First-principles data

formula; symmetry; method; mean atomic volume [Å³/atom]; lab value
Ga₄Se₃S; R3m; r2SCAN+rVV10; 24; -
mercury cadmium selenide Hg₄CdSe₅; I4̄m2; r2SCAN+rVV10; 29; -
rubidium potassium sodium oxide Rb₄K₃NaO₄; P4̄3m; r²SCAN; 23; -
NaLiSiS3; Cc; r²SCAN; 22; -
iron zinc boride Fe₄ZnB₄; P4̄m2; r²SCAN; 9; -
barium platinum arsenide BaPtAs; P6̄m2; r2SCAN+rVV10; 26; -
La3NiN; Pnma; PBEsol; 23; -
elpasolite Cs₂KGaF₆; -; r²SCAN; 18; -
Sc₄O₄(OH)₃F; Pm; r²SCAN; 12; -
Cs₃Pb₂I₂Br₅; I4/mmm; r2SCAN+rVV10; 44; -
CsClF2; Pnma; HSE06; 25; -
mercury chloride HgCl₂; R3̄m; r2SCAN+rVV10; 25; HgCl2 (Pnma): volume = 27.37 Å³/atom (diffraction)
indium gallium sulfide InGaS₂; R3m; r²SCAN; 25; -
LiVO2; I41/amd; r2SCAN+U; 9; -
hafnium titanium nitride HfTi₃N₄; Pm3̄m; r²SCAN; 10; -
SnMoO4; P213; r²SCAN; 16; -
MgSbAs; I212121; r2SCAN+rVV10; 27; -
lithium calcium tin nitride LiCaSnN; I4mm; r²SCAN; 17; -
ScOF; I4/mmm; HSE06; 14; ScOF (P21/c): volume = 11.46 Å³/atom (diffraction)
lanthanum mercury oxide La₂HgO₄; P3̄m1; r²SCAN; 19; -
BiTeIO₆; P2₁; r2SCAN+rVV10; 15; -
BiSeBr; Pmn21; r2SCAN+D4; 31; -
La₄O₄Se₃; Amm2; r²SCAN; 21; volume = 21.02 Å³/atom (298 K, diffraction)
strontium mercury telluride Sr₃Hg₂Te₂; R3̄m; r²SCAN; 35; -
intermetallic NiGaAl; F4̄3m; r²SCAN; 15; -
intermetallic ScGa₂Al₃; P4/mmm; r²SCAN; 17; -
intermetallic NaMg₃Tl₃Pb; R3̄m; r²SCAN; 25; -
LiRaF3; Pm-3m; r2SCAN+rVV10; 13; -
cesium lithium hafnium sulfide CsLiHf₂S₅; C2/m; r2SCAN+rVV10; 25; -
titanium telluride Ti₃Te; Pm3̄m; r²SCAN; 18; -
silver mercury iodide Ag₂HgI₄; I4̄; r²SCAN; 38; volume = 36.01 Å³/atom (diffraction)
NiMnF6; R-3; r²SCAN; 11; -